orthorhombic PdBaS<sub>2</sub> (Cmcm, orthorhombic) by r2SCAN meta-GGA -> mass per unit volume 4.94 g/cm³, energy above the convex hull of competing phases 5 meV/atom, cohesive energy per atom 4.45 eV/atom
LaCuOSe (P4/nmm) by r2SCAN meta-GGA -> CBM effective mass 0.61 m_e
cubic PtSbS (P2<sub>1</sub>3, cubic) by r2SCAN meta-GGA -> spectral width of the hyperbolic region 0.00 eV, chroma in the L*a*b* color space 5, lightness L* 69, color coordinate a* -5, CIELAB yellow-blue coordinate b* -2, minimum plasma frequency over polarization directions 2.65 eV
monoclinic NaBO<sub>2</sub> (P2<sub>1</sub>/c, monoclinic) by r2SCAN meta-GGA -> net magnetization 0.0 Bohr magnetons per atom
PbNi3O6 (R3) by r²SCAN+U -> formation enthalpy -1.0 eV/atom
tetragonal ZnPd<sub>5</sub>Se (P4/mmm, tetragonal) by DFT (PBEsol) -> electrical resistivity at 300 K 25 uOhm cm
Mg3P2 (R-3c) by G₀W₀@r²SCAN -> minimum direct band gap E<sub>g</sub> (G0W0 on r2SCAN) 2.40 eV, direct QP gap minus fundamental QP gap (G_0W_0 from r2SCAN) 0.00 eV; vs experiment: Mg3P2 (Ia-3): band gap 1.6 eV (approximate value)
hexagonal Hf<sub>2</sub>S (P6<sub>3</sub>/mmc, hexagonal) by DFT (PBEsol) -> electrical resistivity at 300 K 42 uOhm cm
tetragonal URb<sub>2</sub>O<sub>4</sub> (I4/mmm, tetragonal) by r2SCAN meta-GGA -> electronic part of the relative permittivity (ε<sub>el</sub>) 3.62, frequency of the softest optical mode at the Brillouin-zone center 78 cm^-1, highest Γ-point phonon frequency including LO–TO splitting 766 cm^-1, lowest polar phonon frequency 90 cm^-1, static birefringence 1.18
Li2SeCl6 (P-31m) by HSE06 hybrid DFT -> calculated bandgap energy 3.6 eV
hexagonal AgSr<sub>2</sub>PI<sub>2</sub> (P6<sub>3</sub>/mmc, hexagonal) by r²SCAN+rVV10 -> V/N 33 Å3/atom
monoclinic TaO<sub>2</sub> (P2<sub>1</sub>/c, monoclinic) by r2SCAN meta-GGA -> V/N 12 Å3/atom; vs experiment: TaO2 (I41/a): volume 11.31 Å³/atom (diffraction)
Cs2GeI4 (Fmm2) by r²SCAN+rVV10 -> V/N 46 Å3/atom
rhombohedral SbI<sub>3</sub> (R-3, rhombohedral) by HSE06 hybrid DFT -> calculated E<sub>g</sub> (direct) 2.64 eV; vs experiment: band gap 2.3 eV
rhombohedral ZrBi<sub>2</sub>Cs<sub>2</sub>O<sub>6</sub> (R-3m, rhombohedral) by r2SCAN meta-GGA -> electronic part of the relative permittivity (ε<sub>el</sub>) 3.92, lowest optical phonon frequency -53 cm^-1, highest Γ-point phonon frequency including LO–TO splitting 655 cm^-1, highest principal index of refraction 2.07, maximum principal-axis Born charge Z* for Zr 6.56 e
hexagonal NbO<sub>2</sub>Br (P-6, hexagonal) by the learned potential PET-MAD, at its own relaxed structure and not DFT's -> average atomic volume at the MLIP-relaxed geometry 22.16 Å3/atom, formation energy E<sub>f</sub> from a purely MLIP-based relaxation -2.279 eV/atom, energy above the convex hull after relaxation with a machine-learned potential alone 68 meV/atom